Calculated properties

Task: estimate the PET-OMAD-S (machine-learned potential) result for rhombohedral CuNi2Sn4 (space group R-3m) (+1% biaxial strain parallel to (0001)).
Answer: V/N 18.6 A^3/atom

Task: estimate the CHGNet 0.3.0 (machine-learned potential) result for tetragonal MoO12W3 (space group I4mm) (external pressure of 12 GPa).
Answer: V/N 13.6 A^3/atom

Q: What does HSE give for V2Au (space group C2/m) (-0.5% biaxial strain in the (100) plane)?
A: The V/N is 14.4 A^3/atom.

Q: What does r²SCAN give for BaHgSn (space group P63/mmc)?
A: The V/N is 34.2 A^3/atom.
As measured, it has a volume of 33.17 Å³/atom (diffraction).

Task: estimate the HSE result for tetragonal In4IrPt3Sr2 (space group P-4m2) (external pressure of 1.5 GPa).
Answer: V/N 22.7 A^3/atom

Task: estimate the MACE-MPA-0+D3(BJ) (machine-learned potential) result for triclinic C4H5NO4S (space group P-1).
Answer: V/N 10.7 A^3/atom
In the lab, it shows a volume of 10.29 Å³/atom (150 K, diffraction).

Task: estimate the MACE-MPA-0 (machine-learned potential) result for MgSn3N4 (space group I4/mmm).
Answer: V/N 13.2 A^3/atom

Q: What does SevenNet-0+D3(BJ) (machine-learned potential) give for cubic KO3Ta (Pm-3m starting model)?
A: The V/N is 12.9 A^3/atom.
Experimentally, it has a volume of 12.69 Å³/atom (298 K, diffraction).

Task: estimate the HSE result for Sc3O4At (space group P4/mmm).
Answer: V/N 15.6 A^3/atom

Q: What does MACE-MPA-0 (machine-learned potential) give for orthorhombic CuMoTi6 (space group Cmmm)?
A: The V/N is 16.1 A^3/atom.

Q: What does vdW-DF-cx give for SrTiIrAl (space group F-43m)?
A: The V/N is 17.9 A^3/atom.

Task: estimate the GGA-PBEsol result for trigonal Ga2GeO6Si (space group P31m) (external pressure of 3 GPa).
Answer: V/N 11.8 A^3/atom